First-principles data

With PW91, we obtain for LaBiAl2O6 [P-3m1] (on the lattice of LaLuAl2O6) a calculated lowest direct band-gap energy E_dir of 2.670 eV.

Calculations on In5B3N8 [Cmm2] with PBEsol yield a calculated lowest direct band-gap energy E_dir of 0.407 eV.

With PBE, we obtain for wurtzite CuCl [P63mc] a calculated lowest direct band-gap energy E_dir of 0.681 eV. Experiment gives CuCl (F-43m) a band gap of 3.4 eV (direct).

With HSE06, we obtain for Janus SnSSe [P3m1] (+1% biaxial strain in the (0001) plane, other dimensions held) a calculated lowest direct band-gap energy E_dir of 1.649 eV.

With HSEsol, we obtain for ZrGeO4 [P-42_1m] a calculated lowest direct band-gap energy E_dir of 4.253 eV.

With HSE06@PBE, we obtain for ordered Sn0.2Si0.8C [P3m1] (+1% uniaxial strain along [1-100]) a calculated lowest direct band-gap energy E_dir of 3.482 eV.

Calculations on ordered In0.5Al0.5Sb [I-42d] (+3% biaxial strain in the (001) plane) with PBEsol yield a calculated lowest direct band-gap energy E_dir of 0.168 eV.

Calculations on rutile SnO2 (+1.5% uniaxial strain along [100], other dimensions held) with PBEsol yield a calculated lowest direct band-gap energy E_dir of 0.874 eV. Experiment gives unstrained SnO2 (P42/mnm) a band gap of 3.6 eV (bulk).

With LDA, we obtain for Sr2TiPbO6 [P4/mmm] a calculated lowest direct band-gap energy E_dir of 1.133 eV.

With GFN1-xTB (tight binding), we obtain for GeSi2 [P-3m1] (+1.2% uniaxial strain along [1-100]) a calculated lowest direct band-gap energy E_dir of 1.138 eV.

With PBE, we obtain for ordered Sn0.25Si0.75O2 [Immm] (+3% biaxial strain in the (010) plane) a calculated lowest direct band-gap energy E_dir of 2.563 eV.

With HSE06, we obtain for KCu2NbSe4 [Ama2] a calculated lowest direct band-gap energy E_dir of 2.341 eV.

With LDA, we obtain for BaAl2ZrO6 [I-42m] a calculated lowest direct band-gap energy E_dir of 3.000 eV.

With PBEsol, we obtain for YInSc5N7 [Cm] (+2% biaxial strain in the (001) plane, other dimensions held) a calculated lowest direct band-gap energy E_dir of 1.047 eV.

With LDA, we obtain for alpha-quartz SiO2 a calculated lowest direct band-gap energy E_dir of 7.310 eV. In the lab, SiO2 (P42/mnm) shows an optical gap of 8.75 eV (single crystal, 290 K, optical absorption threshold).

With HSE06@PBE, we obtain for LiGaNCl [R3m] a calculated lowest direct band-gap energy E_dir of 3.650 eV.

With GW (G₀W₀@PBE), we obtain for antifluorite Mg2Sn (at 2 GPa) a calculated lowest direct band-gap energy E_dir of 2.215 eV. When Mg2Sn (Fm-3m) at ambient pressure is measured, the smallest direct gap is 1.2 eV.

With LDA, we obtain for In3AlO6 [R3] (-2% biaxial strain in the (10-10) plane) a calculated lowest direct band-gap energy E_dir of 2.109 eV.

With r²SCAN+rVV10, we obtain for In3GaTe2Se2 [P3m1] (-4.5% uniaxial strain along [1-100], other dimensions held) a calculated lowest direct band-gap energy E_dir of 0.976 eV.

Calculations on Ga3Al3AsP5 [P1] with GLLB-SC yield a calculated lowest direct band-gap energy E_dir of 2.597 eV.

Calculations on InS [Pnnm] (+1.2% biaxial strain in the (100) plane) with GLLB-SC yield a calculated lowest direct band-gap energy E_dir of 2.589 eV. Experimentally, unstrained InS (orthorhombic, Pnnm) has a smallest direct gap of 2.58 eV (single crystal, 10 K, optical absorption).

Calculations on ScN [P6_3/mmc] with PBE (remark: doubtful: the gap is so narrow that the bands may be crossed or inverted) yield a calculated lowest direct band-gap energy E_dir of 0.034 eV. In experiments on ScN (rock-salt, Fm-3m), the smallest direct gap is 2.1 eV.

Calculations on pseudobrookite-type MgTi2O5 (+2.25% shear strain between [010] and [001]) with LDA yield a calculated lowest direct band-gap energy E_dir of 2.818 eV. When unstrained MgTi2O5 (pseudobrookite, Cmcm) is measured, the band gap is 3.4 eV.

With LDA, we obtain for InGa3O6 [Cm] a calculated lowest direct band-gap energy E_dir of 1.897 eV. As measured, In0.5Ga1.5O3 (alloy, monoclinic beta-Ga2O3 type (dominant), C2/m) has a band gap of 4.55 eV (film).